{"formula": "F6NaTa", "sg": "Fm-3m, no. 225", "case": "+3% biaxial strain parallel to (111), zero out-of-plane strain", "xc": "r2SCAN", "E_strained − E_unstrained [meV/atom]": 3.674, "⟨σ_∥⟩ (tension positive) [GPa]": 1.480}
{"formula": "Au3CsRb2Sb2", "sg": "R-3m, no. 166", "case": "at the lattice parameters of CsK2Au3Sb2", "xc": "r2SCAN", "photon energy at which the absorption coefficient reaches 10 μm⁻¹ [eV]": 1.902, "R(589 nm) [%]": 40.84, "refractive index at a wavelength of 589 nm": 4.256, "optical extinction coefficient at a wavelength of 589 nm": 1.073, "refractive index at a wavelength of 193 nm": 1.298, "optical extinction coefficient at a wavelength of 193 nm": 1.286}
{"formula": "GeLi2S4Sn", "sg": "Cm, no. 8", "case": "biaxial ε_∥ = -1.5%, (100) plane", "xc": "PBEsol", "hole effective mass m_h* harmonically averaged over directions [m₀]": 0.678, "E_strained − E_unstrained [meV/atom]": 2.694, "⟨σ_∥⟩ (tension positive) [GPa]": -1.308}
{"formula": "Ag4La3Pd4", "sg": "Immm, no. 71", "case": "at the lattice parameters of La3Pd4Zn4", "xc": "r2SCAN+D3(BJ)-ATM+SOC", "electronic density of states near the Fermi level (within about 0.4 eV) [states/eV per atom]": 0.448}
{"formula": "CsF5Mn2", "sg": "Imma, no. 74", "xc": "PBE+U", "largest on-site spin moment [μB]": 4.670}
{"formula": "N3TaW2", "sg": "R32, no. 155", "case": "at the lattice parameters of TaV2N3", "xc": "HSE06", "bulk elastic modulus [GPa]": 634}
{"formula": "SSe3Zn4", "sg": "Amm2, no. 38", "xc": "PET-OMat-S (machine-learned potential)", "atomic volume [Å³/atom]": 22.7}
{"formula": "FeSbTe", "sg": "P21/c", "case": "+0.75% uniaxial strain along [100]", "xc": "HSE06", "atomic volume [Å³/atom]": 20.0}
{"formula": "Co2Fe3Mn6Ni", "sg": "Cm, no. 8", "case": "biaxial ε_∥ = +0.5%, (001) plane", "xc": "MEAM (force field)", "E_strained − E_unstrained [meV/atom]": 0.367, "⟨σ_∥⟩ (tension positive) [GPa]": 0.976}
{"formula": "Ca4ClHN2", "sg": "R-3m, no. 166", "xc": "PET-OMAD-S (machine-learned potential)", "elastic stiffness c44 [GPa]": 36.89, "Hill-averaged Poisson ratio": 0.205, "isotropic aggregate V_P [km/s]": 6.497, "transverse elastic wave velocity in the polycrystal [km/s]": 3.959, "Debye temperature from elastic wave velocities [K]": 506.9}
{"formula": "GeSi5", "sg": "C222, no. 21", "xc": "r2SCAN", "conduction-band effective mass [m₀]": 0.33}
{"formula": "Pb3Se7Zn4", "sg": "Cm, no. 8", "xc": "r2SCAN", "conduction-band effective mass [m₀]": 0.70}
{"formula": "RuPd3Ir2Si3", "sg": "Amm2", "case": "on the lattice of RuPd3Ni2Si3", "xc": "LAK", "electronic density of states near the Fermi level (within about 0.2 eV) [states/eV per atom]": 0.458}
{"formula": "Sr3Ca3As4Bi2", "sg": "P-62m", "xc": "MS-B86bl", "formation energy per atom [eV/atom]": -0.99}
{"formula": "BiNiPd6", "sg": "P4/mmm, no. 123", "case": "+2% [001] uniaxial strain", "xc": "PBEsol", "electronic density of states near the Fermi level (within about 0.2 eV) [states/eV per atom]": 1.443, "spin polarisation in the vicinity of the Fermi level [%]": -42.47, "largest on-site spin moment [μB]": 0.723, "magnetocrystalline anisotropy constant K (K > 0 for an easy axis) [MJ/m³]": -0.554, "orbital moment of the most magnetic element [μB]": 0.095, "E_strained − E_unstrained [meV/atom]": 1.109}
{"formula": "CF4 phase II", "xc": "HSE06+D3", "remark": "doubtful: the cell may not be fully relaxed", "density [g/cm^3]": 2.179}
{"formula": "Ca2O12Pd2SeTe", "sg": "C2, no. 5", "xc": "PBEsol", "atomic volume [Å³/atom]": 12.5}
{"formula": "LiRhSe2", "sg": "P-3m1", "case": "at 4 GPa", "xc": "SCAN+rVV10", "atomic volume [Å³/atom]": 16.7}
{"formula": "hcp Co", "observed": "bulk modulus = 190 GPa (single crystal, from ultrasonic elastic constants)", "xc": "SevenNet-0 (machine-learned potential)", "bulk elastic modulus [GPa]": 77}
{"formula": "CeRbS2", "sg": "R-3m, no. 166", "observed": "volume = 29.77 Å³/atom (293 K, diffraction)", "xc": "r2SCAN", "atomic volume [Å³/atom]": 30.0}
{"formula": "Pb2S5Zn3", "sg": "R3m, no. 160", "case": "P = 1.5 GPa", "xc": "HSE06", "atomic volume [Å³/atom]": 24.4}
{"formula": "CrCs2F6Tl", "sg": "Fm-3m, no. 225", "xc": "HSE06", "magnetic moment per atom [μB/atom]": 0.30}
{"formula": "VPt4Si5", "sg": "P3m1", "case": "+2.4% biaxial strain in the (0001) plane", "xc": "SCAN+rVV10", "calculated band gap [eV]": 0.00}
{"formula": "Fe2P2U", "sg": "P4/nmm, no. 129", "case": "biaxial ε_∥ = +0.5%, (001) plane", "xc": "PBEsol", "ε_zz (z normal to the (001) plane) [%]": -0.434}
{"formula": "AgLa5S8", "sg": "I-4, no. 82", "xc": "HSE06", "atomic volume [Å³/atom]": 23.5}
{"formula": "RbHg2ScTe4", "sg": "I222", "xc": "evGW@r2SCAN", "calculated band gap [eV]": 2.99}
{"formula": "AuAgCl5", "sg": "C2/m", "xc": "HSE06", "remark": "doubtful: it includes the strain energy of another functional's geometry", "formation energy per atom [eV/atom]": -0.30}
{"formula": "Al4Ga2LaZn", "sg": "P4/mmm, no. 123", "xc": "vdW-DF-C09", "atomic volume [Å³/atom]": 19.3}
{"formula": "monoclinic Te2V", "xc": "r2SCAN+D3(BJ)", "minimum first-shell distance around V [Å]": 2.540, "longest V bond length in the first coordination shell [Å]": 2.784}
{"formula": "FeMo4Sc", "sg": "C2/m, no. 12", "xc": "PET-OMat-S (machine-learned potential)", "shear modulus (VRH average) [GPa]": 48.45, "Hill-averaged Young's modulus [GPa]": 133.2, "Hill-averaged Poisson ratio": 0.375, "isotropic aggregate V_P [km/s]": 5.346, "transverse elastic wave velocity in the polycrystal [km/s]": 2.392, "Debye temperature from elastic wave velocities [K]": 319.9}
{"formula": "GaSbSe2Te", "sg": "Cm, no. 8", "xc": "LDA", "calculated smallest valence-to-conduction band gap at the same k-point [eV]": 0.387}
{"formula": "Co2PtSiO4", "sg": "Fmm2", "xc": "PET-OMat-S (machine-learned potential)", "frequency of the lowest Γ-point optical mode (negative values denote imaginary frequencies) [cm^-1]": 52.85}